r2SCAN+rVV10 gives BaFe3O6 (Cmcm) a calculated least direct gap of 0.93 eV.

r2SCAN gives MnVSi (Pnma) a volume of 12.7 Å³/atom.

r2SCAN predicts that NiCoMnZr (F-43m) has a largest atomic moment of 3.88 μB, a magnetisation of 1.21 T, a size of the spin polarisation at Fermi level of 80 % and a lead of parallel spins over the best other order of 75 meV per magnetic atom.

r2SCAN gives cubic perovskite SrIrO3 (Pm-3m) a largest atomic moment of 0.39 μB, a magnetisation of 0.00 T, a size of the spin polarisation at Fermi level of 0.0 % and a lead of parallel spins over the best other order of -8 meV per magnetic atom.

r2SCAN+rVV10 gives Gd2SBr2 (R-3m) a density of 6.35 g/cm³, an energy above competing phases of -15 meV/atom and a cohesive energy of 5.05 eV/atom.

r2SCAN gives Fr2GeH6 (R3m) a net moment of 0.00 μB/atom.

r2SCAN+U gives Co3O4H (Pm) a density of 5.35 g/cm³ and an energy above competing phases of 141 meV/atom.

r2SCAN predicts that CaEuF4 (I41/amd) has a density of 4.99 g/cm³, an energy above competing phases of 16 meV/atom and a cohesive energy of 5.45 eV/atom.

DD-r2SCANH with spin-orbit coupling gives BaO2 (P6_3/mmc) a calculated band gap of 6.08 eV.

r2SCAN gives MnTa (Pm-3m) a volume of 14.1 Å³/atom.

r2SCAN+rVV10 gives FeTe (I-4m2) a volume of 27.6 Å³/atom. Experiment gives FeTe (P63/mmc) a volume of 17.67 Å³/atom (diffraction).

PBEsol+DMFT at 600 K with a fixed double counting, paramagnetic gives CuTi2H2 (I4/mmm) a mass enhancement by DMFT of 1.2, an electronic heat capacity coefficient γ by DMFT, per formula unit of 12.2 mJ/(mol K²), a largest instantaneous local moment along one axis by DMFT of 1.67 μB and a paramagnet's largest lasting local moment along one axis by DMFT of 0.2 μB.

PBEsol predicts that VAs (P6_3/mmc) has a volume of 14.6 Å³/atom.

r2SCAN+rVV10 gives N2H8S4 (P2_12_12) a net moment of 0.00 μB/atom.

r2SCAN+U predicts that NaMnPd2O6 (Cmcm) (remark: the magnetic order is undecided) has a largest atomic moment of 3.38 μB, a magnetisation of 0.00 T and a lead of parallel spins over the best other order of 0.0 meV per magnetic atom.

the learned potential PET-OMATPES (at r2SCAN's structures) predicts that Ga4Zr5 (P6_3/mcm) has a formation energy by a learned potential of -0.625 eV per atom, a height by a learned potential above the mixture, or above the other try of 36 meV per atom and a pressure by a learned potential at DFT's cell of 0.3 GPa.

r2SCAN gives U5Si4 (C2/m) a net moment of 0.00 μB/atom.

r2SCAN predicts that PbHf3 (R3m) has a calculated band gap of 0.00 eV.

r2SCAN+U predicts that ThFeI5Br (P-1) has a density of 4.44 g/cm³ and an energy above competing phases of 46 meV/atom.

r2SCAN predicts that Ni6Mn2H (P-3m1) has a net moment of 1.21 μB/atom.

r2SCAN predicts that MnTlSe2 (R-3m) has a largest atomic moment of 4.05 μB, a magnetisation of 0.49 T, a size of the spin polarisation at Fermi level of 87 % and a lead of parallel spins over the best other order of 28 meV per magnetic atom.

r2SCAN+rVV10 gives Na3Al7P8 (P3m1) a calculated least direct gap of 1.55 eV.

r2SCAN predicts that GaRh2Pa (Fm-3m) (remark: the magnetic order is undecided) has a largest atomic moment of 0.27 μB, a magnetisation of 0.06 T, a size of the spin polarisation at Fermi level of 2 % and a lead of parallel spins over the best other order of 4 meV per magnetic atom.

r2SCAN gives AlGdBa2O5 (P2_1/m) an energy of formation of -3.30 eV/atom.

PBE gives NaOH (R-3) a volume of 15.7 Å³/atom. Experimentally, NaOH (P21/m) has a volume of 10.98 Å³/atom (diffraction).

r2SCAN+rVV10 predicts that BaCu2P4 (I4/mmm) has a volume of 18.7 Å³/atom.

PBE predicts that TiNdN2 (R-3m) (remark: 4f moments left out) has a net moment of 0.00 μB/atom.

HSE06 predicts that ZrMgF6 (Cmcm) has a calculated least direct gap of 9.10 eV.

r2SCAN+rVV10 predicts that Cu2Sr3O4I2 (I4/mmm) has a density of 5.57 g/cm³, an energy above competing phases of 1 meV/atom and a cohesive energy of 4.58 eV/atom.

r2SCAN predicts that PdMg2P (Fm-3m) has an energy of formation of -0.42 eV/atom.

r2SCAN+rVV10 gives ScLiCs2Cl6 (R-3m) a volume of 26.8 Å³/atom. As measured, it has a volume of 27.66 Å³/atom (diffraction).

r2SCAN gives MnCr2S4 (C2/m) a largest atomic moment of 4.23 μB, a magnetisation of 0.00 T and a lead of parallel spins over the best other order of -52 meV per magnetic atom. Experimentally, MnCr2S4 (Fd-3m) has an ordered moment of 4.7 μB (for Mn, at 4.2 K, by neutron diffraction). Experimentally, MnCr2S4 (spinel, Fd-3m) has a saturation moment per atom of 0.171 μB (canted Yafet-Kittel spin structure).